We ran rigid-ion Morse (force field) on GeSi3O8 (space group P2/m) and found that its Voigt–Reuss–Hill shear modulus is 145.4 GPa, its isotropic Young's modulus in the Voigt–Reuss–Hill (VRH) scheme is 375.3 GPa, its Hill-averaged Poisson ratio is 0.290, its speed of sound (longitudinal, polycrystalline) is 10.37 km s⁻¹, its polycrystalline shear wave velocity is 5.635 km s⁻¹ and its ΘD (elastic) is 913.3 K.
When wurtzite zinc telluride (space group P6_3mc, No. 186) is calculated with SevenNet-0 (machine-learned potential), the Voigt–Reuss–Hill shear modulus is 15.42 GPa, the isotropic Young's modulus in the Voigt–Reuss–Hill (VRH) scheme is 41.29 GPa, the C11 is 64.10 GPa, the C12 is 35.10 GPa, the C13 is 28.11 GPa and the C33 is 72.20 GPa. As measured, ZnTe (F-43m) has a shear modulus of 23.5 GPa and a Young's modulus of 61 GPa (literature aggregate value).
We ran LDA on cubic caesium bismuthide (Cs3Bi) (space group Fm-3m, No. 225) (2 GPa) and found that its Voigt–Reuss–Hill shear modulus is 8.32 GPa, its isotropic Young's modulus in the Voigt–Reuss–Hill (VRH) scheme is 22.24 GPa, its C11 is 25.73 GPa, its C12 is 21.25 GPa and its C44 is 18.34 GPa.
We ran PET-OMAD-S (machine-learned potential) on trigonal HfZr2CN2 (space group P3m1, No. 156) and found that its Voigt–Reuss–Hill shear modulus is 147.9 GPa, its isotropic Young's modulus in the Voigt–Reuss–Hill (VRH) scheme is 366.3 GPa, its C11 is 422.6 GPa, its C12 is 126.6 GPa, its C13 is 153.7 GPa and its C33 is 387.2 GPa.
When tetragonal Sc2O2Te (space group I4/mmm, No. 139) is calculated with MACE-MPA-0 (machine-learned potential), the Voigt–Reuss–Hill shear modulus is 38.25 GPa, the isotropic Young's modulus in the Voigt–Reuss–Hill (VRH) scheme is 99.50 GPa, the C11 is 193.7 GPa, the C12 is 79.90 GPa, the C13 is 37.38 GPa and the C33 is 104.3 GPa.
When monoclinic YInAl2O6 (space group Cm, No. 8) is calculated with MACE-MPA-0+D3(BJ) (machine-learned potential), the Voigt–Reuss–Hill shear modulus is 60.29 GPa, the isotropic Young's modulus in the Voigt–Reuss–Hill (VRH) scheme is 157.8 GPa, the Hill-averaged Poisson ratio is 0.308, the speed of sound (longitudinal, polycrystalline) is 6.802 km s⁻¹, the polycrystalline shear wave velocity is 3.582 km s⁻¹ and the ΘD (elastic) is 513.8 K.
We ran PET-MAD-S 1.6 (machine-learned potential) on orthorhombic Au2SnSe3 (space group Imm2, No. 44) and found that its Voigt–Reuss–Hill shear modulus is 10.19 GPa and its isotropic Young's modulus in the Voigt–Reuss–Hill (VRH) scheme is 28.14 GPa.
We ran MACE-MPA-0 (machine-learned potential) on tetragonal Co2NiCu (space group I4/mmm, No. 139) and found that its Voigt–Reuss–Hill shear modulus is 93.61 GPa, its isotropic Young's modulus in the Voigt–Reuss–Hill (VRH) scheme is 241.3 GPa, its C11 is 269.2 GPa, its C12 is 163.8 GPa, its C13 is 144.8 GPa and its C33 is 268.8 GPa.
When cubic CuAl3 (space group Pm-3m, No. 221) is calculated with PET-OMAD-S (machine-learned potential), the Voigt–Reuss–Hill shear modulus is 33.77 GPa, the isotropic Young's modulus in the Voigt–Reuss–Hill (VRH) scheme is 89.42 GPa, the E − E(P-3m1) is -1.96 meV atom⁻¹, the Hill-averaged Poisson ratio is 0.324, the speed of sound (longitudinal, polycrystalline) is 5.638 km s⁻¹ and the polycrystalline shear wave velocity is 2.878 km s⁻¹.
When ilmenite-type zinc metasilicate (space group R-3, No. 148) is calculated with SevenNet-0 (machine-learned potential), the Voigt–Reuss–Hill shear modulus is 52.78 GPa, the isotropic Young's modulus in the Voigt–Reuss–Hill (VRH) scheme is 144.3 GPa, the E − E(Ibam) is 120.5 meV atom⁻¹ and the Hill-averaged Poisson ratio is 0.367.
We ran PET-OMat-S (machine-learned potential) on CoPdSi2 (space group P21) and found that its Voigt–Reuss–Hill shear modulus is 52.82 GPa and its isotropic Young's modulus in the Voigt–Reuss–Hill (VRH) scheme is 144.5 GPa.
We ran SevenNet-l3i5 (machine-learned potential) on orthorhombic Zr3Ti3In2C2 (space group Pmmm, No. 47) and found that its Voigt–Reuss–Hill shear modulus is 55.74 GPa, its isotropic Young's modulus in the Voigt–Reuss–Hill (VRH) scheme is 147.5 GPa and its total-energy difference E − E(ordered P-4m2) is -26.97 meV atom⁻¹.
When cubic CaSrSn2O6 (space group Fm-3m, No. 225) is calculated with PW91, the Voigt–Reuss–Hill shear modulus is 87.37 GPa, the isotropic Young's modulus in the Voigt–Reuss–Hill (VRH) scheme is 219.5 GPa, the C11 is 292.2 GPa, the C12 is 78.96 GPa and the C44 is 76.46 GPa.
When trigonal Co2OTe (space group P3m1, No. 156) is calculated with PET-OMat-S (machine-learned potential) (remark: doubtful: it relaxed to a cell whose proportions differ from the given one's by over 8%), the Voigt–Reuss–Hill shear modulus is 16.83 GPa, the isotropic Young's modulus in the Voigt–Reuss–Hill (VRH) scheme is 46.47 GPa, the C11 is 81.96 GPa, the C12 is 57.29 GPa, the C13 is 50.28 GPa and the C33 is 105.2 GPa.
We ran PET-MAD-S 1.6 (machine-learned potential) on Sc2O3 (space group R-3c) and found that its Voigt–Reuss–Hill shear modulus is 86.77 GPa, its isotropic Young's modulus in the Voigt–Reuss–Hill (VRH) scheme is 224.4 GPa, its C11 is 315.1 GPa, its C12 is 154.2 GPa, its C13 is 110.9 GPa and its C33 is 260.4 GPa. When Sc2O3 (Ia-3) is measured, the shear modulus is 90.5 GPa (on a polycrystal) and the Young's modulus is 229 GPa (powder, sonic resonance).
When monoclinic Ti4AlN5 (space group C2/m, No. 12) is calculated with MACE-MPA-0 (machine-learned potential), the Voigt–Reuss–Hill shear modulus is 153.9 GPa, the isotropic Young's modulus in the Voigt–Reuss–Hill (VRH) scheme is 382.6 GPa, the Hill-averaged Poisson ratio is 0.243, the speed of sound (longitudinal, polycrystalline) is 9.432 km s⁻¹, the polycrystalline shear wave velocity is 5.499 km s⁻¹ and the ΘD (elastic) is 860.2 K.
When monoclinic Zr3TiPt4Si4 (space group Pm, No. 6) is calculated with PET-MAD-S 1.6 (machine-learned potential), the Voigt–Reuss–Hill shear modulus is 83.79 GPa, the isotropic Young's modulus in the Voigt–Reuss–Hill (VRH) scheme is 216.1 GPa, the Hill-averaged Poisson ratio is 0.289, the speed of sound (longitudinal, polycrystalline) is 5.190 km s⁻¹, the polycrystalline shear wave velocity is 2.825 km s⁻¹ and the ΘD (elastic) is 372.3 K.
When hexagonal LaZn3Si2 (space group P6/mmm, No. 191) is calculated with PET-OMAD-S (machine-learned potential), the Voigt–Reuss–Hill shear modulus is 26.87 GPa, the isotropic Young's modulus in the Voigt–Reuss–Hill (VRH) scheme is 72.43 GPa, the C11 is 112.7 GPa, the C12 is 58.92 GPa, the C13 is 56.70 GPa and the C33 is 148.2 GPa.
We ran PET-MAD-S 1.6 (machine-learned potential) on Mg5Cd3S8 (space group P-42m) and found that its Voigt–Reuss–Hill shear modulus is 18.89 GPa, its isotropic Young's modulus in the Voigt–Reuss–Hill (VRH) scheme is 51.24 GPa and its total-energy difference E − E(ordered P-4) is 1.070 meV atom⁻¹.
When trigonal Co2NI (space group P3m1, No. 156) is calculated with MACE-MPA-0 (machine-learned potential), the Voigt–Reuss–Hill shear modulus is 18.44 GPa, the isotropic Young's modulus in the Voigt–Reuss–Hill (VRH) scheme is 49.32 GPa, the C11 is 87.22 GPa, the C12 is 60.09 GPa, the C13 is 26.57 GPa and the C33 is 69.05 GPa.
When trigonal Bi5AsSe3Te3 (space group P3m1, No. 156) is calculated with rVV10, the Voigt–Reuss–Hill shear modulus is 21.68 GPa, the isotropic Young's modulus in the Voigt–Reuss–Hill (VRH) scheme is 54.79 GPa, the C11 is 77.95 GPa, the C12 is 22.98 GPa, the C13 is 26.82 GPa and the C33 is 46.96 GPa.
When Zr3Ti3MoN7 (space group Cm) is calculated with MACE-MPA-0 (machine-learned potential), the Voigt–Reuss–Hill shear modulus is 107.6 GPa, the isotropic Young's modulus in the Voigt–Reuss–Hill (VRH) scheme is 282.3 GPa, the Hill-averaged Poisson ratio is 0.312, the speed of sound (longitudinal, polycrystalline) is 7.691 km s⁻¹, the polycrystalline shear wave velocity is 4.023 km s⁻¹ and the ΘD (elastic) is 604.2 K.
We ran PET-OMAD-S+D3(BJ) (machine-learned potential) on ZnGeN2 (space group R-3m) and found that its Voigt–Reuss–Hill shear modulus is 117.0 GPa, its isotropic Young's modulus in the Voigt–Reuss–Hill (VRH) scheme is 297.8 GPa, its C11 is 476.9 GPa, its C12 is 124.9 GPa, its C13 is 79.41 GPa and its C33 is 447.3 GPa.
We ran rigid-ion Morse (force field) on rhombohedral Co2ZrTiO6 (space group R3, No. 146) and found that its Voigt–Reuss–Hill shear modulus is 63.14 GPa, its isotropic Young's modulus in the Voigt–Reuss–Hill (VRH) scheme is 165.6 GPa, its C11 is 295.9 GPa, its C12 is 119.8 GPa, its C13 is 74.71 GPa and its C33 is 214.9 GPa.
When ZrGeO4 (space group C2/m) is calculated with MACE-MPA-0 (machine-learned potential), the Voigt–Reuss–Hill shear modulus is 25.39 GPa, the isotropic Young's modulus in the Voigt–Reuss–Hill (VRH) scheme is 71.43 GPa, the Hill-averaged Poisson ratio is 0.407, the speed of sound (longitudinal, polycrystalline) is 5.876 km s⁻¹, the polycrystalline shear wave velocity is 2.328 km s⁻¹ and the ΘD (elastic) is 330.1 K.
We ran SevenNet-l3i5 (machine-learned potential) on orthorhombic ScGaAlN3 (space group Cmcm, No. 63) and found that its Voigt–Reuss–Hill shear modulus is 123.5 GPa, its isotropic Young's modulus in the Voigt–Reuss–Hill (VRH) scheme is 311.4 GPa, its highest zone-center phonon frequency of the computed cell is 707.3 cm⁻¹ and its total-energy difference E − E(ordered I4mm) is -11.18 meV atom⁻¹.
We ran rigid-ion Morse (force field) on tetragonal BaSrZr2O6 (space group P4/mmm, No. 123) and found that its Voigt–Reuss–Hill shear modulus is 101.7 GPa, its isotropic Young's modulus in the Voigt–Reuss–Hill (VRH) scheme is 257.0 GPa, its C11 is 387.0 GPa, its C12 is 78.62 GPa, its C13 is 77.21 GPa and its C33 is 387.9 GPa.
We ran EAM (force field) on trigonal PtNi3Cu2Al4 (space group P3m1, No. 156) and found that its Voigt–Reuss–Hill shear modulus is 18.96 GPa, its isotropic Young's modulus in the Voigt–Reuss–Hill (VRH) scheme is 53.18 GPa, its C11 is 125.4 GPa, its C12 is 102.2 GPa, its C13 is 62.96 GPa and its C33 is 121.1 GPa.
When anatase hafnium dioxide (space group I4_1/amd, No. 141) is calculated with PBE, the Voigt–Reuss–Hill shear modulus is 47.62 GPa, the isotropic Young's modulus in the Voigt–Reuss–Hill (VRH) scheme is 131.2 GPa, the E − E(P42/nmc) is -57.61 meV atom⁻¹, the Hill-averaged Poisson ratio is 0.378 and the speed of sound (longitudinal, polycrystalline) is 5.466 km s⁻¹. Measurements on HfO2 (P21/c) find a shear modulus of 109.2 GPa (powder, sonic resonance at room temperature). Measurements on HfO2 (phase not stated) find a Young's modulus of 220 GPa and a Poisson's ratio of 0.25 (bulk value).
When tetragonal ZrSnTe (space group P4/nmm, No. 129) is calculated with LDA, the Voigt–Reuss–Hill shear modulus is 64.45 GPa, the isotropic Young's modulus in the Voigt–Reuss–Hill (VRH) scheme is 158.5 GPa, the C11 is 164.0 GPa, the C12 is 75.38 GPa, the C13 is 51.64 GPa and the C33 is 192.8 GPa.
We ran PET-MAD-S 1.6 (machine-learned potential) on trigonal InGa2Bi3 (space group P3m1, No. 156) and found that its Voigt–Reuss–Hill shear modulus is 21.89 GPa, its isotropic Young's modulus in the Voigt–Reuss–Hill (VRH) scheme is 55.28 GPa, its C11 is 72.12 GPa, its C12 is 24.09 GPa, its C13 is 19.87 GPa and its C33 is 77.92 GPa.
When Cs2PbSnI6 (space group P4/m) is calculated with SevenNet-l3i5 (machine-learned potential), the Voigt–Reuss–Hill shear modulus is 5.33 GPa, the isotropic Young's modulus in the Voigt–Reuss–Hill (VRH) scheme is 13.98 GPa, the C11 is 14.76 GPa, the C12 is 9.33 GPa, the C13 is 8.88 GPa and the C33 is 33.12 GPa.